DFT results

At the DFT (PBEsol) level, orthorhombic ordered In0.8Ga0.2As0.2Sb0.8 [Imm2] (+2.4% biaxial strain parallel to (001), zero out-of-plane strain) shows an elastic strain energy of 11.14 meV atom⁻¹ and an average in-plane stress (tensile positive) of 2.195 GPa.
According to vdW-DF3-opt1, cubic RhPtAs [F-43m] has a frequency of the lowest Γ-point optical mode (negative values denote imaginary frequencies) of 160.5 1/cm.
At the r2SCAN meta-GGA level, TaHfInC [P-6m2] (on the lattice of TaNbInC) shows a bulk resistivity at room temperature of 24.8 μΩ·cm.
According to DFT (PBEsol), monoclinic NaPbH [P2_1/m] has a frequency of the lowest Γ-point optical mode (negative values denote imaginary frequencies) of 60.82 1/cm.
According to HSE12s, monoclinic Cu10InSn [C2/m] (-1.6% (010) biaxial strain) has a calculated electronic band gap of 0.00 eV.
At the r2SCAN+D3(BJ) level, triclinic Hg3GeO4 [P1] shows a Θ_D (elastic) of 176.9 K.
According to r2SCAN meta-GGA, 2H delafossite AgAlO2 (uniaxial strain ε = +2.25% along [1-100]) has an average volume per atom of 11.2 A^3/atom. In experiments on unstrained AgAlO2 (P63/mmc), the volume is 11.09 Å³/atom (diffraction).
At the optB88-vdW level, BaAu4Sb [F-43m] shows an average volume per atom of 23.5 A^3/atom.